Computed values

Q: What does Stillinger-Weber (force field) give for CdHg3S3Te [P3m1]?
A: The G_H is 22.19 GPa, the Hill Young's modulus E_H is 59.07 GPa, the C11 is 86.75 GPa, the C12 is 43.19 GPa, the C13 is 41.80 GPa and the C33 is 97.93 GPa.

Q: What does PBEsol give for NbTiSiGe [Pmm2] (-2% biaxial strain in the (001) plane)?
A: The density of states within about 0.2 eV of the Fermi energy is 0.529 states/eV per atom, the energy difference ΔE with respect to the unstrained lattice is 14.68 meV/atom and the mean in-plane stress (negative in compression) is -7.706 GPa.

Task: estimate the r2SCAN result for Zn6Se3TeS2 [P2].
Answer: mean atomic volume 20.5 Å^3/atom

Q: What does PBE give for ordered ZrGe0.5Si0.5O4 [I-4m2]?
A: The directional harmonic mean hole mass ⟨1/m_h*⟩⁻¹ is 2.801 m₀.

Q: What does PET-OMAD-S (machine-learned potential) give for CdMg2 [Fm-3m]?
A: The mean atomic volume is 24.9 Å^3/atom.

Task: estimate the MACE-MPA-0 (machine-learned potential) result for NbHfSiO6 [Imm2] (remark: without LO-TO splitting).
Answer: highest Γ-point phonon frequency 666 1/cm

Task: estimate the HSE06 result for a 2D sheet of ordered In0.5Ga0.5S0.5Se0.5 (+1.5% biaxial strain in its plane).
Answer: electron affinity χ 4.05 eV

In the lab, GeTe (Fm-3m) shows a volume of 27.16 Å³/atom (diffraction).
Task: estimate the LDA result for cubic germanium(II) telluride [Fm-3m].
Answer: mean atomic volume 25.4 Å^3/atom

Q: What does SevenNet-0 (machine-learned potential) give for GaCr2AuO4 [C2/m] (-2% biaxial strain in the (001) plane) (remark: not the ground state)?
A: The mean atomic volume is 11.7 Å^3/atom.

Q: What does PET-OMAD-S (machine-learned potential) give for ordered In0.5Ga0.5P0.5As0.5 [P3m1] (+2.4% biaxial strain in the (0001) plane)?
A: The lowest Γ-point phonon frequency excluding acoustic modes (imaginary reported as negative) is 53.29 1/cm.

Task: estimate the PBEsol result for Hf3Si3N8 [R3].
Answer: computed energy band gap 2.71 eV

Task: estimate the r2SCAN result for Cd5S2Se3 [C2/m].
Answer: mean atomic volume 22.0 Å^3/atom

Task: estimate the PET-MAD-S 1.6 (machine-learned potential) result for NbTiCN [Cm] (-1.5% biaxial strain in the (001) plane).
Answer: energy difference ΔE with respect to the unstrained lattice 6.941 meV/atom and mean in-plane stress (negative in compression) -7.180 GPa

Task: estimate the PBEsol result for half-Heusler ScAuSn [F-43m].
Answer: heat of formation -0.83 eV/atom

In the lab, Rh (Fm-3m) shows a shear modulus of 147 GPa (fcc), a Young's modulus of 386 GPa (fcc), a C11 of 413 GPa (single crystal) and a C12 of 194 GPa (single crystal).
Q: What does PBEsol give for Rh [Fm-3m]?
A: The density of states within about 0.2 eV of the Fermi energy is 1.264 states/eV per atom, the mean carrier speed at the Fermi energy is 6.233 10⁵ m/s, the G_H is 175.0 GPa, the Hill Young's modulus E_H is 438.5 GPa, the C11 is 470.2 GPa and the C12 is 208.9 GPa.

In the lab, Ba0.5Sr0.5TiO3 (alloy, Pm-3m) shows an electronic permittivity of 5.43 (298 K, square of refractive index, film deposited at 25% OMR, refractive index squared) and a refractive index of 2.37 (film, at 600 nm, 298 K).
Q: What does PBE give for ordered Ba0.5Sr0.5TiO3 [P4mm]?
A: The lowest Γ-point phonon frequency excluding acoustic modes (imaginary reported as negative) is -98.12 1/cm, the mean high-frequency relative permittivity is 5.902, the isotropically averaged refractive index n(λ → ∞) is 2.429 and the linear birefringence (e-ray index minus o-ray index) is -0.173.

Q: What does PBE give for 2H-silver cobaltite?
A: The lowest Γ-point phonon frequency excluding acoustic modes (imaginary reported as negative) is 43.69 1/cm.

Q: What does LDA give for Al2ScB5P8 [Cm]?
A: The computed energy band gap is 0.35 eV.

Task: estimate the optB86b-vdW result for GaBAsSb [R3m].
Answer: electron band mass 0.31 m₀

Q: What does PW91 give for Co4MoNb [F-43m] (+3% uniaxial strain along [111])?
A: The density of states within about 0.2 eV of the Fermi energy is 1.764 states/eV per atom.

Task: estimate the PBE result for WMoTe4 [P21/m].
Answer: computed energy band gap 0.00 eV

Task: estimate the r2SCAN+D3(BJ) result for GaB5N3P3 [P3m1] (at 1.5 GPa).
Answer: density of states within about 0.4 eV of the Fermi energy 0.092 states/eV per atom

Task: estimate the GW (G₀W₀@LDA) result for AlScYN3 [P3m1] (+2.4% uniaxial strain along [1-100]).
Answer: computed energy band gap 1.14 eV

Task: estimate the SCAN result for ordered Sr0.5Ca0.5AlO3 [P4/mmm].
Answer: density of states within about 0.2 eV of the Fermi energy 0.611 states/eV per atom